Computed values

LaAl2Ge2 [#164], biaxially strained by -0.75% in the (0001) plane by DFT (PBE) → calculated band gap 0.0 eV; vs measured: unstrained LaAl2Ge2 (P-3m1): band gap 0 eV (a metal, no gap)
MgCdZn2Te4 [#8], +1.5% biaxial (001) strain at constant perpendicular cell length by WC → calculated band gap 1.0 eV
Hf2CoCuSn2 [#156] by LAK → calculated band gap 0.0 eV
Sn2HfNbO6 [#123] by WC → calculated band gap 0.0 eV
Sc3Ga2N5 [#139] by DFT (PBEsol) → calculated band gap 0.3 eV
CdCl2 (cadmium chloride) [#166], biaxially strained by +2% in the (0001) plane by PW91 → calculated band gap 3.2 eV; vs measured: unstrained CdCl2 (R-3m): band gap 6.4 eV (single crystal, near-normal-incidence reflectance)
B4N3As [#38] by LDA+SOC (remark: doubtful: the gap is so narrow that the bands may be crossed or inverted) → calculated band gap 0.1 eV
SrPd2Si2 [#139] by DFT (PBEsol) → calculated band gap 0.0 eV
HfVNbN3 [#44], under 16 GPa pressure by DFT (PBE) → calculated band gap 0.0 eV
Cs3Bi (cesium bismuthide) [#194] by DFT (r2SCAN) → calculated band gap 0.0 eV; vs measured: Cs3Bi (phase not stated): band gap 0.55 eV
4H-ZnS [P63mc] by PBE+D3(BJ) → calculated band gap 2.0 eV; vs measured: band gap 3.85 eV (4H)
hexagonal boron nitride, biaxially strained by -4.5% in the (0001) plane by HSE06@PBE → calculated band gap 5.2 eV; vs measured: unstrained BN (hexagonal, P63/mmc): band gap 6.4 eV (approximate)